DFT results

Calculations on orthorhombic BiAuSeCl₂ [Cmcm] with hybrid DFT (HSE06) yield a calculated least direct gap of 2.22 eV.
Calculations on Li4BeN2 [Immm] with hybrid DFT (HSE06) yield a calculated least direct gap of 2.58 eV.
With r²SCAN+U, we obtain for monoclinic FeRu(PO₄)₂ [C2/m] a calculated least direct gap of 0.40 eV.
With DFT-PBE, we obtain for tetragonal ZnScF₅ [I4₁md] a calculated least direct gap of 4.90 eV.
Calculations on triclinic barium hexachloroplatinate(IV) [P-1] (no spin) with r²SCAN+rVV10 yield a calculated least direct gap of 1.45 eV.
With hybrid DFT (HSE06), we obtain for orthorhombic RbCoO₂ [Cmcm] a calculated least direct gap of 3.94 eV.
Calculations on rhombohedral KYTe₂ [R-3m] with hybrid DFT (HSE06) yield a calculated least direct gap of 3.02 eV.
With hybrid DFT (HSE06), we obtain for trigonal SrCaCu₂P₂ [P-3m1] a calculated least direct gap of 1.33 eV, a density of 4.45 g/cm³ and an energy above competing phases of 1 meV/atom.
Calculations on triclinic CaCu₂O₄ [P-1] with DFT (r2SCAN) yield a calculated least direct gap of 1.13 eV.
With HSEsol, we obtain for monoclinic KTlHfCl₆ [Pc] a calculated least direct gap of 4.88 eV, a calculated band gap with spin-orbit coupling of 4.66 eV, a density of 3.99 g/cm³ and an energy above competing phases of 0 meV/atom.
With DFT (r2SCAN), we obtain for orthorhombic Mg₃Pt₅O₁₂ [Immm] a calculated least direct gap of 1.67 eV.
With hybrid DFT (HSE06), we obtain for monoclinic Cm₃O₃(BO₃) [C2/m] a calculated least direct gap of 4.79 eV.
With r²SCAN+U, we obtain for La2CoO4 [I4/mmm] a calculated least direct gap of 2.63 eV.
With HSEsol, we obtain for tetragonal Li₂MgSnSe₄ [I-4] a calculated least direct gap of 2.80 eV, a density of 3.90 g/cm³ and an energy above competing phases of -7 meV/atom. In experiments on Li2MgSnSe4 (orthorhombic diamond-like, Pmn21), the band gap is 2.62 eV (powder, 300 K, UV-vis-NIR diffuse reflectance). In experiments on Li2MgSnSe4 (orthorhombic), the density is 3.867 g/cm³ (calculated from X-ray cell).
Calculations on monoclinic CsNa₂Cu₂Cl₇ [P2/c] with r²SCAN+rVV10 yield a calculated least direct gap of 0.79 eV.
Calculations on rhombohedral K₂MgSc₂S₅ [R3m] with hybrid DFT (HSE06) yield a calculated least direct gap of 2.92 eV.
Calculations on trigonal PbTh₂O₄F₂ [P-3m1] with hybrid DFT (HSE06) yield a calculated least direct gap of 5.55 eV.
Calculations on spinel manganous ferrite [Fd-3m] with hybrid DFT (HSE06) yield a calculated least direct gap of 1.64 eV, a density of 4.97 g/cm³ and an energy above competing phases of -37 meV/atom. Experiment gives MnFe2O4 (Fd-3m) a density of 5 g/cm³ (spinel, X-ray density).
With HSEsol, we obtain for rhombohedral Na₃Cu₃P₂ [R-3m] a calculated least direct gap of 1.31 eV, a density of 3.65 g/cm³ and an energy above competing phases of -23 meV/atom.
Calculations on hexagonal SrFe₅NbO₁₁ [P6₃mc] with r²SCAN+U yield a calculated least direct gap of 2.00 eV.
Calculations on BiMn2O5 [Pbam] with r²SCAN+U yield a calculated least direct gap of 0.92 eV. As measured, it has a band gap of 1.2 eV (approximate value).
Calculations on trigonal ZnCoS₂ [P3m1] with hybrid DFT (HSE06) yield a calculated least direct gap of 3.01 eV.
Calculations on cubic rubidium germanium tribromide with hybrid DFT (HSE06) yield a calculated least direct gap of 0.87 eV.
Calculations on trigonal RbNa₂ScF₆ [P31c] with DFT (r2SCAN) yield a calculated least direct gap of 7.48 eV.